With r²SCAN, we obtain for NiIr2Cu21 in P2/m an average distance from the Ni site to its 12 nearest neighbors of 2.553 Å. Calculations on BaLi4As2 in #166 with HSE06 yield a density ρ of 3.656 g/cc, a mean NN distance of 2.713 Å, a unit-cell parameter a of 4.455 Å, a length of lattice vector c of 24.96 Å and an average distance from the As site to its 7 nearest neighbors of 2.697 Å. Calculations on VPd2 in #71 with MEAM (force field) yield an average volume per atom of 14.4 Å3/atom. In the lab, it shows a volume of 14.18 Å³/atom (diffraction). With PBEsol, we obtain for KVHFI2 in #47 a magnetic moment per atom of 0.33 μ_B/atom.